Task: estimate the MACE-MPA-0+D3(BJ) (machine-learned potential) result for SrHgPBr (Pmm2) (+1% uniaxial strain along [010]).
Answer: volume 31 Å^3/atom

Task: estimate the DFT (PBE) result for tetragonal SrBaTi2O6 (P4/mmm).
Answer: volume 13 Å^3/atom

Q: What does PET-OMAD-S (machine-learned potential) give for trigonal SiGe (P-3m1)?
A: The volume is 21 Å^3/atom.

Task: estimate the rigid-ion Morse (force field) result for rutile GeO2 (P42/mnm) (uniaxial [001] strain of -1.2%).
Answer: volume 9 Å^3/atom
Measurements on unstrained GeO2 (P42/mnm) find a volume of 9.26 Å³/atom (diffraction).